MgTe in R3m
functional: r²SCAN+rVV10
in-plane (ab) electron effective mass: 0.20 m_0
effective electron mass in the c direction: 0.19 m_0

Cs2Ce2O5 in C2/m
functional: DFT-r2SCAN
mean net atomic charge of Cs from Bader analysis: 0.85 e
mean net atomic charge of Ce from Bader analysis: 2.27 e
mean net atomic charge of O from Bader analysis: -1.25 e

Ni2Zn in P-3m1
functional: DFT-r2SCAN
R at λ = 450 nm: 52 %
R at λ = 550 nm: 60 %
R at λ = 633 nm: 63 %
R at λ = 650 nm: 63 %

ThRu2Ge2 in I4/mmm
functional: DFT-r2SCAN
ρλ product along the least favorable axis: 22.8 ×10⁻¹⁶ Ω m²

TlMgAlCl6 in P312
functional: r²SCAN+rVV10
in-plane (ab) electron effective mass: 1.6 m_0
effective electron mass in the c direction: 0.87 m_0

Na2Ni(C5O5)2·6H2O in P-1
functional: r²SCAN+U+rVV10 shifted to the HSE06 gap
calculated absorption edge offset above E_g: 0.04 eV
direct-transition absorption onset at α = 10 × 10⁴ cm⁻¹: 2.79 eV
direct-transition absorption coefficient α(589 nm): 0.00 per μm
maximum theoretical PV efficiency for a 0.5-micrometer-thick absorber (direct absorption only): 8.4 %

Sm3InS6 in Pnnm
functional: DFT-r2SCAN
volume: 22.4 A^3/atom
expt.: volume 21.95 Å³/atom (diffraction)

C7H8N2O2 in P-1
functional: r²SCAN+rVV10
stiffness coefficient c11: 18.8 GPa
stiffness coefficient c12: 12.1 GPa
stiffness coefficient c13: 7.7 GPa
stiffness coefficient c22: 20.2 GPa
stiffness coefficient c23: 8.5 GPa
stiffness coefficient c33: 24.4 GPa